| compound | space group | case | method | remark | result | observed |
|---|---|---|---|---|---|---|
| monoclinic NbIrRbO₆ | Cm, no. 8 | temperature: 300 | r2SCAN | without scattering by spins | max. principal κL (300 K, BTE, r2SCAN) 1.83 W m⁻¹ K⁻¹; lattice contribution to the thermal conductivity at 300 K (directional average, single isotope per element, r2SCAN + BTE) 1.56 W m⁻¹ K⁻¹; κph,a (300 K, r2SCAN BTE) 1.51 W m⁻¹ K⁻¹; lattice thermal conductivity along the b axis at 300 K (BTE, r2SCAN) 1.83 W m⁻¹ K⁻¹; c-axis lattice thermal conductivity at 300 K from the Boltzmann transport equation with r2SCAN 1.49 W m⁻¹ K⁻¹ | - |
| GeF3 | Pm-3m | - | r²SCAN, from the Fermi surface | - | average unscreened plasma frequency 4.11 eV | - |
| tetragonal In₃Pt₂Li₃ | P4̄m2, no. 115 | - | r2SCAN | - | net magnetization 0.00 μB/atom | - |
| (001) orthorhombic Ti₆SiC₄ surface | Cmcm, no. 63 | - | r2SCAN | - | E_surf 2.27 J/m² | - |
| orthorhombic Cd₂Ni | Cmcm, no. 63 | - | r2SCAN | - | cell volume per atom 17.5 Å^3/atom | - |
| UB2 | P6/mmm | - | r2SCAN | the magnetic order is undecided | maximum local magnetic moment 1.02 μB; magnetisation μ0M 0.42 T; absolute DOS spin polarization at EF 20 %; ferromagnetic stabilization energy relative to the lowest competing magnetic order 2 meV per magnetic atom | - |
| Rb2KAg9Au6 | P6/mmm | - | r²SCAN, harmonic | - | lowest zone-center optical phonon frequency from r2SCAN (imaginary modes shown as negative) 41 cm⁻¹; r2SCAN frequency of the highest-lying Γ phonon before the LO-TO correction 183 cm⁻¹; ω_min at cell-doubling q-points (r2SCAN, negative if imaginary) 19 cm⁻¹; largest-magnitude imaginary frequency in the r2SCAN phonon spectrum (shown as negative, 0 if none) 0 cm⁻¹; maximum phonon frequency (r2SCAN) 186 cm⁻¹; r2SCAN phonon frequency averaged over all modes 95 cm⁻¹ | - |
| orthorhombic NbTaCaO₄ | Pma2, no. 28 | temperature: 300 | Boltzmann equation in the hybrid HSE06 | - | average lattice thermal conductivity at 300 K from the Boltzmann transport equation (HSE06) 25.08 W m⁻¹ K⁻¹; smallest principal value of the lattice thermal conductivity tensor at 300 K (HSE06) 8.12 W m⁻¹ K⁻¹; lattice thermal conductivity anisotropy κ_max/κ_min at 300 K (HSE06) 4.3; mean fractional phonon linewidth ⟨Γ/ω⟩ at T = 300 K from HSE06 0.5 %; wave-like tunneling fraction of κL at 300 K from the Boltzmann transport equation with HSE06 1.35 % | - |
| Co7Pt | Fm-3m | - | r²SCAN+DMFT at 600 K with a fixed double counting, paramagnetic, with an assumed rate for phonons | with mostly assumed scattering | electrical resistivity at 600 K from dynamical mean-field theory 21 uOhm cm | - |
| MnMoO4 | Cm | - | HSE06 | - | theoretical Eg (direct) 2.58 eV; calculated density 4.93 g/cm³; energy relative to competing phases 124 meV per atom | MnMoO4 (C2/m): density = 4.05 g/cm³ |
| TaVO5 | Cc | - | r²SCAN+U+rVV10 | - | low-frequency dielectric constant 30.8 | - |
| triclinic Ti₅O₉ | P1̄, no. 2 | - | r²SCANh | - | theoretical Eg (direct) 0.93 eV; calculated density 4.32 g/cm³; energy relative to competing phases 0 meV per atom | density = 4.31 g/cm³ (triclinic, X-ray density) |
| monoclinic Hf₃O₂S₄ | C2/m, no. 12 | - | TASK | - | theoretical energy difference ΔEg between the smallest direct and fundamental band gaps in TASK 0.00 eV | - |
| orthorhombic vanadium monoxide | Pmmn, no. 59 | temperature: 300 | r²SCAN+U | without scattering by spins | largest principal value of the r2SCAN+U BTE lattice thermal conductivity tensor at 300 K 70.05 W m⁻¹ K⁻¹; average κL at 300 K without isotope scattering (r2SCAN+U, phonon BTE) 59.83 W m⁻¹ K⁻¹; BTE-calculated LTC along the a axis at 300 K using r2SCAN+U 70.05 W m⁻¹ K⁻¹; r2SCAN+U phonon thermal conductivity in the b direction at 300 K from the Boltzmann transport equation 57.48 W m⁻¹ K⁻¹; r²SCAN+U Boltzmann transport lattice thermal conductivity κ_lat along [001] at 300 K 51.84 W m⁻¹ K⁻¹ | - |
| tetragonal BeRe₂B₂ | P4/mbm, no. 127 | - | r2SCAN | - | bulk modulus 343 GPa | - |
| GeSi3 | I-42d | (100) surface | r2SCAN | - | IP 5.09 eV | - |
| orthorhombic niobium oxynitride | Pbca, no. 61 | - | r²SCAN+rVV10 | - | cell volume per atom 10.6 Å^3/atom | NbON (P21/c): volume = 10.65 Å³/atom (diffraction) |
| (001) tetragonal Pb₂Tb₂Ca₄CO surface | P4/mmm, no. 123 | - | r2SCAN | - | E_surf 0.92 J/m² | - |
| α-sodium ferrite | - | temperature: 300 | Boltzmann equation in r²SCAN+U | without scattering by spins | κl,avg at T = 300 K from r²SCAN+U 11.7 W m⁻¹ K⁻¹; κ_lat along the lowest-conductivity axis (T = 300 K, BTE, r²SCAN+U) 7.43 W m⁻¹ K⁻¹; κL,max/κL,min at 300 K from the r²SCAN+U phonon BTE 1.85 | - |
| hexagonal AlCu₂Sr | P6₃/mmc, no. 194 | - | PBEsol | - | net magnetization 0.00 μB/atom | - |
| triclinic Mo₂CaO₄ | P1̄, no. 2 | temperature: 300 | Boltzmann equation in r²SCAN | - | κl,avg (300 K, phonon BTE, r2SCAN) 21.08 W m⁻¹ K⁻¹; lattice thermal conductivity along the least conductive direction at 300 K (BTE, r2SCAN) 13.74 W m⁻¹ K⁻¹; highest-to-lowest directional ratio of lattice thermal conductivity κl at 300 K obtained by solving the BTE with r2SCAN force constants 1.83; r2SCAN Boltzmann-equation mean phonon linewidth relative to frequency at 300 K 0.66 %; ratio of coherence conductivity κc to total lattice thermal conductivity κL at 300 K (BTE with the r2SCAN functional) 0.91 % | - |
| B3 beryllium telluride | - | - | r²SCAN+rVV10 | - | net magnetization 0.00 μB/atom | - |
| rhombohedral CsW₆Sb₂O₂₆N | R3, no. 146 | - | r²SCAN+U | - | net magnetization 0.00 μB/atom | - |
| hexagonal zinc indium sulfide | P3̄m1, no. 164 | - | r2SCAN | - | electronic dielectric permittivity εel (r2SCAN meta-GGA) 6.12 | ZnIn2S4 (phase not stated): electronic permittivity = 6 (in the basal plane, 300 K, uniaxial (non-spinel) modification, infrared) |
| trigonal dihafnium nitride | P3̄m1, no. 164 | - | PBEsol | - | cell volume per atom 15.2 Å^3/atom | - |
| orthorhombic VCaO₃ | Pnma, no. 62 | - | r²SCAN+U | - | ΔEf -2.95 eV atom⁻¹ | - |
| hexagonal AlOs₃Sc₂ | P6₃/mmc, no. 194 | - | r2SCAN | - | ΔEf -0.49 eV atom⁻¹ | - |
| (111̄) monoclinic BiYO₄ surface | P2/c, no. 13 | - | r2SCAN | - | E_surf 0.88 J/m² | - |
| trigonal molybdenum dioxide | P31m, no. 157 | - | HSE06 | - | high-frequency dielectric constant 5.36; lowest optical phonon frequency at Γ 158 cm⁻¹; highest phonon frequency at Γ with the non-analytical term correction 802 cm⁻¹ | - |
| orthorhombic Rb₃As₉P₂ | Pbcn, no. 60 | - | r²SCAN+rVV10 | - | bulk modulus 13 GPa | - |
| FeTe2 | Pa-3 | (221) surface | r2SCAN | - | E_surf 0.45 J/m² | - |
| triclinic Sn₇Te₂Cl₁₀ | P1, no. 1 | - | r²SCAN+rVV10 | - | cell volume per atom 28.6 Å^3/atom | - |